Simulation summary

compound  space group  case  theory  remark  result  expt.
tetragonal In3GaSe4  I-42m, No. 121  at the lattice parameters of In3GaTe4  DFT (LDA)  -  wavenumber of the lowest-lying optical phonon at the Brillouin zone centre (negative if imaginary) -40.42 cm-1  -
orthorhombic Sr2SnS4  Ama2, No. 40  uniaxially strained by -2% along [100]  DFT-r2SCAN  -  electron band mass 0.48 m₀  -
orthorhombic InGaTeSe  Ima2, No. 46  uniaxially strained by -1% along [100]  DFT-r2SCAN  -  unit cell dimension a 6.456 angstrom; lattice constant b 8.423 angstrom; unit-cell edge length c 8.386 angstrom; density ρ 5.697 g/cm³; mean nearest-neighbour (NN) spacing 2.683 angstrom; min. In–1NN distance 3.228 angstrom  -
tetragonal Sr2TiSnO6  I4/m, No. 87  at the lattice parameters of Sr2HfSnO6  mBJ  doubtful  harmonic average of the effective mass of holes over crystal directions 1.786 m₀  -
orthorhombic PbPdS2  Imma, No. 74  -  PW91  doubtful: the gap is so narrow that the bands may be crossed or inverted  calculated Eg 0.1 eV  -
monoclinic HfTiTaNbN4  P2/m, No. 10  -  DFT-r2SCAN  -  near-Fermi-level density of states (DOS, window half-width ≈ 0.2 eV) 0.369 states/eV per atom  -
monoclinic Cu2GaAlO4  P2/m, No. 10  -  GW (G₀W₀@PBE)  -  calculated Eg (direct) 2.658 eV  -
Ti2Ag  P63/mmc  -  PW91  -  net magnetic moment μ 0.6 μB per atom  -
triclinic SiGeO4  P1, No. 1  pressurized to 4 GPa  SevenNet-l3i5 (machine-learned potential)  doubtful: it relaxed to a cell whose proportions differ from the given one's by over 8%  atomic volume 15 Å3/atom  -
monoclinic ZrSi2O6  C2, No. 5  -  DFT-PBEsol  -  average of the 4 shortest interatomic distances from the Zr site 1.943 angstrom  -
orthorhombic ScNbGa2Sb2  Amm2, No. 38  +2.4% equibiaxial strain in (001)  DFT-PBEsol  -  near-Fermi-level density of states (DOS, window half-width ≈ 0.2 eV) 0.393 states/eV per atom; strain energy 12.56 meV atom⁻¹; average in-plane stress (tensile positive) 4.305 GPa  -
In4S3Se3  P2/m  -  r²SCAN+D3(BJ)  -  calculated Eg (direct) 0.759 eV  -
beta-Sn3N4  P63/m  -  PBE+D3  doubtful  harmonic average of the effective mass of holes over crystal directions 3.147 m₀  -
monoclinic Ge3SiO8  P2, No. 3  shear strain of +4.5% between the [001] and [010] directions  HSE06@PBE  -  calculated Eg 3.9 eV  -
orthorhombic Mo3NbC3Si  Immm, No. 71  -  DFT (LDA)  -  near-Fermi-level density of states (DOS, window half-width ≈ 0.2 eV) 0.680 states/eV per atom  -
NaSbO3  Pm-3m  -  MACE-MPA-0 (machine-learned potential)  -  shear modulus (VRH average) 99.62 GPa; E_Hill 244.3 GPa; elastic stiffness coefficient c11 330.3 GPa; elastic stiffness coefficient c12 57.92 GPa; elastic stiffness coefficient c44 80.65 GPa; isotropic Poisson ratio (VRH) 0.226  -
orthorhombic VSnO4  Cmmm, No. 65  pressurized to 3 GPa  DFT-PBE  -  near-Fermi-level density of states (DOS, window half-width ≈ 0.2 eV) 0.225 states/eV per atom; spin polarization P close to the Fermi level 100 %; maximum atom-resolved spin moment 0.997 Bohr magnetons  -
wurtzite carborundum  -  starting from the wurtzite structure  DFT-PBE  -  heat of formation -0.3 eV atom⁻¹  SiC (β, cubic, F-43m): formation enthalpy = -65.3 kJ/mol (298 K)
orthorhombic Co3NiTi2  Amm2, No. 38  -  DFT-PBEsol  -  near-Fermi-level density of states (DOS, window half-width ≈ 0.2 eV) 1.141 states/eV per atom  -
rhombohedral SnCd4SeTe4  R3m, No. 160  -  DFT (LDA)  -  atomic volume 26 Å3/atom  -
monoclinic Ag3Au2InSn2  Pm, No. 6  uniaxially strained by -0.8% along [001]  WC  -  near-Fermi-level density of states (DOS, window half-width ≈ 0.2 eV) 0.318 states/eV per atom  -
cubic stannous telluride  -  -  PW91  doubtful: it includes the strain energy of another functional's geometry  heat of formation -0.3 eV atom⁻¹  formation enthalpy = -61.3 kJ/mol (298 K)
orthorhombic lithium bisulfide  Pmc2_1, No. 26  uniaxially strained by -2% along [010]  PBE+D3(BJ)  -  atomic volume 15 Å3/atom  unstrained LiHS (Pmc21): volume = 15.81 Å³/atom (diffraction)
cubic calcium dichloride  Fm-3m, No. 225  -  GW (G₀W₀@PBE)  -  calculated Eg 7.6 eV  CaCl2 (Pnnm): band gap = 10.5 eV (single crystal, XPS and quantum yield)
tetragonal Fe2CoNi  I-4m2, No. 119  -  DFT-PBEsol  -  unit cell dimension a 3.466 angstrom; unit-cell edge length c 7.200 angstrom; density ρ 8.803 g/cm³; mean nearest-neighbour (NN) spacing 2.451 angstrom; min. Co–1NN distance 2.451 angstrom; maximum first-shell bond length around cobalt 2.499 angstrom  -
trigonal TiZrS4  P-3m1, No. 164  -  CHGNet 0.3.0+D3(BJ) (machine-learned potential)  -  atomic volume 20 Å3/atom  -
rhombohedral Li4GaBSb2  R-3m, No. 166  -  DFT-PBEsol  -  near-Fermi-level density of states (DOS, window half-width ≈ 0.4 eV) 0.213 states/eV per atom  -
antifluorite dimagnesium stannide  Fm-3m, No. 225  -  WC  -  atomic volume 26 Å3/atom  volume = 25.73 Å³/atom (diffraction)
Ge2N2O  Cmc21  +2.4% biaxial strain in the (100) plane, other dimensions held  DFT-PBE  -  mean nearest-neighbour (NN) spacing 1.825 angstrom; min. O–1NN distance 1.797 angstrom; maximum first-shell bond length around oxygen 1.797 angstrom  -
trigonal PdNi2  P-3m1, No. 164  -  EAM (force field)  -  atomic volume 12 Å3/atom  -
cubic elemental tantalum  Im-3m, No. 229  +1.5% equibiaxial strain in (001)  EAM (force field)  -  strain energy 5.763 meV atom⁻¹; average in-plane stress (tensile positive) 3.422 GPa  -
trigonal La2YLuO6  P3m1, No. 156  under biaxial strain of -2.25% in the (0001) plane, other dimensions fixed  DFT-PBE  -  calculated Eg (direct) 4.287 eV  -